First-principles data

According to r²SCAN, LaAgF₄ [P4/mmm] has an atomic volume of 15.9 Å3/atom. According to vdW-DF, CuRu [P4mm] has an atomic volume of 13.7 Å3/atom. At the PBEsol level, CdBeSi₂As₄ [I4̄] shows an atomic volume of 21.2 Å3/atom. According to optPBE-vdW, beta-HgS [F-43m] (-0.5% uniaxial strain along [001]) has an atomic volume of 27.4 Å3/atom. Experimentally, unstrained HgS (F-43m) has a volume of 25.05 Å³/atom (diffraction). According to r²SCAN, Rb2KAu3As2 [R-3m] (at 2 GPa) has an atomic volume of 27.8 Å3/atom. According to rVV10, MoTiW₂Se₈ [Pmm2] has an atomic volume of 21.7 Å3/atom. At the rVV10 level, VSeTe [P3m1] shows an atomic volume of 23.8 Å3/atom. According to r²SCAN, 3R-InAgO₂ has an atomic volume of 14.8 Å3/atom. As measured, it has a volume of 14.63 Å³/atom (diffraction). According to OFR2, Sn₂Ni₂ScLa [P3̄m1] has an atomic volume of 20.5 Å3/atom. According to HISS, Al₂Ga₂As₃Sb [C2] (-1% (001) biaxial strain) has an atomic volume of 23.7 Å3/atom. At the HSE06+D3(BJ) level, Ta₂Se [P4/nmm] (+2% (001) biaxial strain) shows an atomic volume of 17.7 Å3/atom. In the lab, unstrained Ta2Se (P4/nmm) shows a volume of 18.67 Å³/atom (diffraction). According to HSE06+D3(BJ), TaSnTiSe₆ [P3m1] (+2% (101̄0) biaxial strain) has an atomic volume of 22.5 Å3/atom.